DFT results

crystal	space group	method	volume [Å³/atom]	measured
rhombohedral elemental sulfur	-	DFT (LDA)	20.3	volume 24.10 Å³/atom (diffraction)
indium sesquitelluride	Imm2	B3LYP	40.8	In2Te3 (F-43m): volume 35.18 Å³/atom (diffraction)
Na2CdSnS4	C2	PBE0	26.9	-
AgBiP2Se6	R-3	DFT (r2SCAN)	27.2	volume 25.30 Å³/atom (293 K, diffraction)
AlB2-type holmium diboride	-	DFT (PBEsol)	11.6	volume 11.85 Å³/atom (diffraction)
La4Cu6MnS10	P-1	DFT (r2SCAN)	19.4	volume 19.36 Å³/atom (diffraction)
yttrium hexaboride	Pm-3m	HSEsol	9.6	-
Ba4Ga4SnSe12	P-421c	DFT (PBEsol)	28.4	volume 28.69 Å³/atom (153 K, diffraction)
Heusler Ru2MnGa	Fm-3m	PET-OMat (a learned potential that was trained on PBE), at its own relaxed structure and not DFT's	13.4	-
D019 Sc3In	-	revTPSS	22.6	volume 23.13 Å³/atom (diffraction)
antifluorite Li2Se	Fm-3m	DFT (r2SCAN)	17.9	volume 18.05 Å³/atom (diffraction)
CsTa3O6(SeO3)2	P-3m1	LAK	15.8	volume 15.47 Å³/atom (293 K, diffraction)